La6MgIn5 (Cmmm) was studied in r2SCAN, where its rigidity modulus equals 23.7 GPa, its Young's modulus of elasticity equals 61.2 GPa, its Poisson's coefficient ν equals 0.29, its mass per unit volume equals 6.37 g cm⁻³, its inverse volume compressibility equals 48.5 GPa and its universal elastic anisotropy index equals 2.4.

Within r2SCAN, BaCa8Mg4 (I4/mmm) is found to have a rigidity modulus of 8.5 GPa, a Young's modulus of elasticity of 22.4 GPa, a Poisson's coefficient ν of 0.32, a mass per unit volume of 1.86 g cm⁻³, an inverse volume compressibility of 20.2 GPa and a universal elastic anisotropy index of 1.4.

Within r2SCAN, ScPrGe (I4/mmm) is found to have a rigidity modulus of 47.1 GPa, a Young's modulus of elasticity of 115 GPa, a Poisson's coefficient ν of 0.22, a mass per unit volume of 5.66 g cm⁻³, an inverse volume compressibility of 69.4 GPa and a universal elastic anisotropy index of 0.23.

Zr4CuN2 (Cmcm) was studied in r2SCAN, where its rigidity modulus equals 104 GPa, its Young's modulus of elasticity equals 261 GPa, its Poisson's coefficient ν equals 0.26, its mass per unit volume equals 7.08 g cm⁻³, its inverse volume compressibility equals 180 GPa and its universal elastic anisotropy index equals 0.10.

Within r2SCAN, Au6CuPt (P4/mmm) is found to have a rigidity modulus of 24.9 GPa, a Young's modulus of elasticity of 71.2 GPa, a Poisson's coefficient ν of 0.43, a mass per unit volume of 18.1 g cm⁻³, an inverse volume compressibility of 167 GPa and a universal elastic anisotropy index of 0.96.

Within r2SCAN, TaLu3O7 (C2221) is found to have a rigidity modulus of 91.2 GPa, a Young's modulus of elasticity of 230 GPa, a Poisson's coefficient ν of 0.26, a mass per unit volume of 9.68 g cm⁻³, an inverse volume compressibility of 156 GPa and a universal elastic anisotropy index of 0.29.

Within r2SCAN, ZrLa2SrO6 (R3) is found to have a rigidity modulus of 48.3 GPa, a Young's modulus of elasticity of 126 GPa, a Poisson's coefficient ν of 0.31, a mass per unit volume of 5.73 g cm⁻³, an inverse volume compressibility of 101 GPa and a universal elastic anisotropy index of 0.52.

As8Se3 (R-3m) was studied in r²SCAN+rVV10, where its rigidity modulus equals 24.8 GPa, its Young's modulus of elasticity equals 61.7 GPa, its Poisson's coefficient ν equals 0.25, its mass per unit volume equals 5.57 g cm⁻³, its inverse volume compressibility equals 28.2 GPa and its universal elastic anisotropy index equals 3.9.

Within r2SCAN, RhAuS2 (R-3m) is found to have a rigidity modulus of 36.6 GPa, a Young's modulus of elasticity of 99.3 GPa, a Poisson's coefficient ν of 0.36, a mass per unit volume of 7.96 g cm⁻³, an inverse volume compressibility of 107 GPa and a universal elastic anisotropy index of 1.9.

Within r2SCAN, Al4Rh5Cr (P4/mmm) is found to have a rigidity modulus of 108 GPa, a Young's modulus of elasticity of 275 GPa, a Poisson's coefficient ν of 0.27, a mass per unit volume of 8.38 g cm⁻³, an inverse volume compressibility of 204 GPa and a universal elastic anisotropy index of 0.30.

ScFe2BiO6 (R3) was studied in r²SCAN+U, where its rigidity modulus equals 70.4 GPa, its Young's modulus of elasticity equals 184 GPa, its Poisson's coefficient ν equals 0.31, its mass per unit volume equals 6.57 g cm⁻³, its inverse volume compressibility equals 156 GPa and its universal elastic anisotropy index equals 0.22.

SnCu2La2Si (P-6m2) was studied in r2SCAN, where its rigidity modulus equals 38.3 GPa, its Young's modulus of elasticity equals 98.7 GPa, its Poisson's coefficient ν equals 0.29, its mass per unit volume equals 6.51 g cm⁻³, its inverse volume compressibility equals 75.4 GPa and its universal elastic anisotropy index equals 0.59.

Zn3Cu2Ca4 (C2/m) was studied in r2SCAN, where its rigidity modulus equals 18.3 GPa, its Young's modulus of elasticity equals 47.2 GPa, its Poisson's coefficient ν equals 0.29, its mass per unit volume equals 3.81 g cm⁻³, its inverse volume compressibility equals 37.7 GPa and its universal elastic anisotropy index equals 1.3.

GaMn2MgO6 (P1) was studied in r²SCAN+U, where its rigidity modulus equals 88.2 GPa, its Young's modulus of elasticity equals 230 GPa, its Poisson's coefficient ν equals 0.31, its mass per unit volume equals 5.09 g cm⁻³, its inverse volume compressibility equals 196 GPa and its universal elastic anisotropy index equals 0.35.

Within r²SCAN+rVV10, AlYBa2Se5 (P-1) is found to have a rigidity modulus of 22.3 GPa, a Young's modulus of elasticity of 56.0 GPa, a Poisson's coefficient ν of 0.25, a mass per unit volume of 4.97 g cm⁻³, an inverse volume compressibility of 37.8 GPa and a universal elastic anisotropy index of 0.32.

InTe (P-6m2) was studied in r²SCAN+rVV10, where its rigidity modulus equals 13.3 GPa, its Young's modulus of elasticity equals 33.5 GPa, its Poisson's coefficient ν equals 0.26, its mass per unit volume equals 5.63 g cm⁻³, its inverse volume compressibility equals 21.2 GPa and its universal elastic anisotropy index equals 0.87. Measurements on InTe (I4/mcm) find a bulk modulus of 28.7 GPa (high-pressure diffraction). Measurements on InTe (tetragonal, I4/mcm) find a density of 6.29 g/cm³.

NiSb2Se4 (C2/m) was studied in r²SCAN+rVV10, where its rigidity modulus equals 13.5 GPa, its Young's modulus of elasticity equals 35.1 GPa, its Poisson's coefficient ν equals 0.30, its mass per unit volume equals 5.92 g cm⁻³, its inverse volume compressibility equals 24.2 GPa and its universal elastic anisotropy index equals 6.7.

Within r2SCAN, Sc4ZnAl3 (R-3m) is found to have a rigidity modulus of 48.1 GPa, a Young's modulus of elasticity of 121 GPa, a Poisson's coefficient ν of 0.26, a mass per unit volume of 3.56 g cm⁻³, an inverse volume compressibility of 82.2 GPa and a universal elastic anisotropy index of 4.8.

perovskite MgKF3 (Pm-3m) was studied in r2SCAN, where its rigidity modulus equals 51.5 GPa, its Young's modulus of elasticity equals 127 GPa, its Poisson's coefficient ν equals 0.23, its mass per unit volume equals 3.17 g cm⁻³, its inverse volume compressibility equals 78.1 GPa and its universal elastic anisotropy index equals 0.01. When it is measured, the shear modulus is 48.9 GPa (298 K, ultrasonic pulse superposition), the Poisson's ratio is 0.233 (perovskite, single crystal, 293 K, Hill average of single-crystal constants, ultrasonic pulse), the density is 3.2 g/cm³ and the bulk modulus is 75.6 GPa (298 K, ultrasonic pulse superposition).

Within r2SCAN, NiSmGe3 (Cmmm) is found to have a rigidity modulus of 72.3 GPa, a Young's modulus of elasticity of 176 GPa, a Poisson's coefficient ν of 0.22, a mass per unit volume of 7.75 g cm⁻³, an inverse volume compressibility of 104 GPa and a universal elastic anisotropy index of 0.12.

BaGeSi (P213) was studied in r2SCAN, where its rigidity modulus equals 33.2 GPa, its Young's modulus of elasticity equals 81.8 GPa, its Poisson's coefficient ν equals 0.23, its mass per unit volume equals 4.94 g cm⁻³, its inverse volume compressibility equals 51.3 GPa and its universal elastic anisotropy index equals 0.35.

Within r²SCAN+rVV10, InLa2Te (Cmcm) is found to have a rigidity modulus of 28.4 GPa, a Young's modulus of elasticity of 72.9 GPa, a Poisson's coefficient ν of 0.28, a mass per unit volume of 6.48 g cm⁻³, an inverse volume compressibility of 55.7 GPa and a universal elastic anisotropy index of 1.7.

Within r2SCAN, Ir2LaB2 (Fddd) is found to have a rigidity modulus of 59.8 GPa, a Young's modulus of elasticity of 163 GPa, a Poisson's coefficient ν of 0.36, a mass per unit volume of 11.8 g cm⁻³, an inverse volume compressibility of 197 GPa and a universal elastic anisotropy index of 1.2.

Within r²SCAN+rVV10, AgLaCa2Te4 (P2/m) is found to have a rigidity modulus of 21.3 GPa, a Young's modulus of elasticity of 55.2 GPa, a Poisson's coefficient ν of 0.30, a mass per unit volume of 5.46 g cm⁻³, an inverse volume compressibility of 45.5 GPa and a universal elastic anisotropy index of 0.55.

Within r2SCAN, Y2Ni2Al (C2/c) is found to have a rigidity modulus of 36.0 GPa, a Young's modulus of elasticity of 95.8 GPa, a Poisson's coefficient ν of 0.33, a mass per unit volume of 5.72 g cm⁻³, an inverse volume compressibility of 94.4 GPa and a universal elastic anisotropy index of 0.18.

Within r²SCAN+U, TiNiBi2O6 (P21/c) is found to have a rigidity modulus of 71.4 GPa, a Young's modulus of elasticity of 188 GPa, a Poisson's coefficient ν of 0.32, a mass per unit volume of 8.59 g cm⁻³, an inverse volume compressibility of 173 GPa and a universal elastic anisotropy index of 0.14.

Within r2SCAN, ScNa4SbO6 (C2) is found to have a rigidity modulus of 60.8 GPa, a Young's modulus of elasticity of 149 GPa, a Poisson's coefficient ν of 0.23, a mass per unit volume of 4.14 g cm⁻³, an inverse volume compressibility of 90.0 GPa and a universal elastic anisotropy index of 0.53.

Ni2La3As2N3 (I4/mmm) was studied in r2SCAN, where its rigidity modulus equals 69.7 GPa, its Young's modulus of elasticity equals 179 GPa, its Poisson's coefficient ν equals 0.28, its mass per unit volume equals 7.30 g cm⁻³, its inverse volume compressibility equals 134 GPa and its universal elastic anisotropy index equals 0.15.

Within r2SCAN, SnAuSr (Pnma) is found to have a rigidity modulus of 31.6 GPa, a Young's modulus of elasticity of 79.8 GPa, a Poisson's coefficient ν of 0.26, a mass per unit volume of 8.43 g cm⁻³, an inverse volume compressibility of 53.0 GPa and a universal elastic anisotropy index of 0.31.

AgBO2 (C2/c) was studied in r²SCAN+rVV10, where its rigidity modulus equals 26.3 GPa, its Young's modulus of elasticity equals 72.3 GPa, its Poisson's coefficient ν equals 0.37, its mass per unit volume equals 5.24 g cm⁻³, its inverse volume compressibility equals 79.4 GPa and its universal elastic anisotropy index equals 16.

Within r²SCAN+U, Mn2SrF6 (P-31m) is found to have a rigidity modulus of 23.0 GPa, a Young's modulus of elasticity of 61.8 GPa, a Poisson's coefficient ν of 0.34, a mass per unit volume of 3.76 g cm⁻³, an inverse volume compressibility of 64.0 GPa and a universal elastic anisotropy index of 1.3.

Nb3Ti3Sb2 (Pmm2) was studied in r2SCAN, where its rigidity modulus equals 41.3 GPa, its Young's modulus of elasticity equals 113 GPa, its Poisson's coefficient ν equals 0.37, its mass per unit volume equals 7.66 g cm⁻³, its inverse volume compressibility equals 147 GPa and its universal elastic anisotropy index equals 1.3.